DFT results

We ran r2SCAN+rVV10 on Ta2MoS4Se2 (P-6m2) (+1.5% biaxial strain in the (0001) plane) and found that its a-axis lattice constant is 3.371 Å, its cell parameter along the c axis is 19.23 Å, its mass density is 6.529 g cm⁻³, its mean distance to the closest neighbouring atom is 2.502 Å, its minimum first-shell distance around S is 2.479 Å and its longest S–X distance (X = first-shell neighbor) is 2.484 Å.

When C10H6Cl2CuI4N2 (P-1) is measured, a = 6.679, b = 8.508, c = 8.869 Å (single crystal, 293 K, single-crystal X-ray diffraction, on the paper's own axes). We ran r2SCAN+D3(BJ) on C10H6Cl2CuI4N2 (P-1) and found that its a-axis lattice constant is 6.599 Å, its unit-cell edge length b is 8.433 Å, its cell parameter along the c axis is 8.864 Å, its mass density is 2.994 g cm⁻³ and its mean distance to the closest neighbouring atom is 1.440 Å.

We ran HSE06 hybrid DFT on K2MnGeF6 (R-3) (-1% biaxial strain parallel to (0001)) and found that its a-axis lattice constant is 6.048 Å, its cell parameter along the c axis is 14.91 Å, its mass density is 3.373 g cm⁻³, its mean distance to the closest neighbouring atom is 2.242 Å, its minimum first-shell distance around F is 2.114 Å and its longest F–X distance (X = first-shell neighbor) is 2.221 Å.

We ran r2SCAN meta-GGA on V7Co (I4/mmm) and found that its a-axis lattice constant is 4.149 Å, its cell parameter along the c axis is 11.80 Å, its mass density is 6.795 g cm⁻³ and its mean distance to the closest neighbouring atom is 2.531 Å.

We ran DFT (PBEsol) on Ta4Cr3C7 (R3) (spin-parallel state) and found that its a-axis lattice constant is 8.078 Å, its cell parameter along the c axis is 7.470 Å, its mass density is 11.38 g cm⁻³ and its mean distance to the closest neighbouring atom is 2.084 Å.

When Cs2Te3 (Cmc21) (+2% uniaxial strain along [100]) is calculated with r2SCAN meta-GGA, the a-axis lattice constant is 8.883 Å, the unit-cell edge length b is 12.24 Å, the cell parameter along the c axis is 8.728 Å, the mass density is 4.538 g cm⁻³, the mean distance to the closest neighbouring atom is 3.221 Å and the minimum first-shell distance around Cs is 3.833 Å.

When Ca2HgO2I2 (C2/m) is calculated with r2SCAN meta-GGA, the a-axis lattice constant is 11.94 Å, the unit-cell edge length b is 4.032 Å, the cell parameter along the c axis is 8.542 Å, the mass density is 5.511 g cm⁻³, the mean distance to the closest neighbouring atom is 2.499 Å and the β angle of the conventional unit cell is 123.9 deg.

When Ti7Ga2O6 (C2/m) is calculated with r2SCAN meta-GGA, the a-axis lattice constant is 17.25 Å, the unit-cell edge length b is 2.962 Å, the cell parameter along the c axis is 7.216 Å, the mass density is 5.343 g cm⁻³, the mean distance to the closest neighbouring atom is 2.071 Å and the β angle of the conventional unit cell is 105.8 deg.